Ru$_{2}$GeSi (P4/mmm)
functional: DFT (r2SCAN)
lowest optical phonon at the zone centre (negative if imaginary): 133.4 cm⁻¹

niobium phosphide (NbP) (I4$_{1}$md), under biaxial strain of -3% in the (001) plane
functional: DFT (PBE)
lowest optical phonon at the zone centre (negative if imaginary): 181.6 cm⁻¹

ZrHfSi$_{2}$O$_{8}$ (Pmm2), under 7.5 GPa pressure
functional: DFT (PBEsol)
volume: 9.6 Å³/atom

BiSbSe$_{4}$ (Cmmm), using the BiVSe$_{4}$ cell parameters
functional: r2SCAN+rVV10
density of states within about 0.2 eV of the Fermi level: 0.427 states/eV per atom

SnGe$_{2}$SiO$_{8}$ (Imm2), under 4 GPa pressure
functional: rSCAN
hole mass (harmonic mean over directions): 1.321 m_e

cesium mercury telluride (Cs$_{2}$HgTe$_{2}$) (Pbam), using the Cs$_{2}$HgSe$_{2}$ cell parameters
functional: HSE06@PBE
computed band gap: 2.49 eV

cubic TiSrO$_{3}$ (Pm$\bar{3}$m), -1.6% axial strain in the [111] direction
functional: DFT (PBE)
volume: 12.1 Å³/atom
experimental value: unstrained TiSrO3 (Pm-3m): volume = 11.91 Å³/atom (diffraction)

tungsten molybdenum silicide (W$_{2}$MoSi$_{6}$) (Fmmm), -1.5% axial strain in the [001] direction
functional: DFT (PBEsol)
volume: 13.2 Å³/atom